Calculated properties

| compound | symmetry | theory | result | experiment |
|---|---|---|---|---|
| LiI | P63mc | hybrid DFT (HSE06) | calculated smallest direct gap 5.41 eV; calculated band gap including spin-orbit coupling 5.05 eV | LiI (P63mc): optical gap = 6.12 eV (film, exciton spectrum) |
| BaCoO2 | I-42d | hybrid DFT (HSE06) | calculated smallest direct gap 3.70 eV; calculated band gap including spin-orbit coupling 3.54 eV | - |
| Ta₂IrBa₂TlO₉ | P3̄m1 | hybrid DFT (HSE06) | calculated smallest direct gap 3.15 eV | - |
| GaFe₂Rb₃O₆ | P2₁ | hybrid DFT (HSE06) | calculated smallest direct gap 4.49 eV | - |
| Co₂Ca₃O₅ | Pmn2₁ | r2SCAN+U | calculated smallest direct gap 1.57 eV | - |
| MgGaCl3 | R-3c | hybrid DFT (HSE06) | calculated smallest direct gap 4.91 eV; calculated band gap including spin-orbit coupling 4.85 eV | - |
| LaSbTe₃ | Pnma | r2SCAN+rVV10 | calculated smallest direct gap 0.49 eV | - |
| NO₂₂Zr₆S₅F₁₅ | P1 | hybrid DFT (HSE06) | calculated smallest direct gap 3.42 eV; calculated band gap including spin-orbit coupling 3.41 eV | - |